Calculated properties

orthorhombic calcium hafnate (Pnma) / DFT-r2SCAN / ε$_s$: 29.3
orthorhombic CaPa$_2$N$_4$ (Pnma) / DFT-r2SCAN / ε$_s$: 37.4
tetragonal strontium orthotitanate (P4/mmm) / DFT-r2SCAN / ε$_s$: 79.3 [experiment: Sr2TiO4 (tetragonal Ruddlesden-Popper n=1, I4/mmm): static permittivity = 39.41 (ceramic, Hakki-Coleman dielectric resonator)]
CaPbCl4 (P4/mmm) / r2SCAN+rVV10 / ε$_s$: 15.7
tetragonal KCO (I4/mmm) / DFT-r2SCAN / ε$_s$: 5.9
ScTaS4 (P2) / DFT-r2SCAN / ε$_s$: 22.8
monoclinic Cs$_2$Na$_3$(CN$_2$)$_2$(N$_3$) (Cm) / DFT-r2SCAN / ε$_s$: 7.0
orthorhombic PbZrS$_3$ (Pnma) / DFT-r2SCAN / ε$_s$: 77.9
half-Heusler lithium zinc antimonide / DFT-r2SCAN / ε$_s$: 21.3
trigonal potassium scandium molybdate (P$\bar{3}$m1) / DFT-r2SCAN / ε$_s$: 8.3
orthorhombic CsYZnSe$_3$ (Cmcm) / r2SCAN+rVV10 / ε$_s$: 10.2
rhombohedral KScO$_2$ (R$\bar{3}$m) / DFT-HSE06 / ε$_s$: 15.0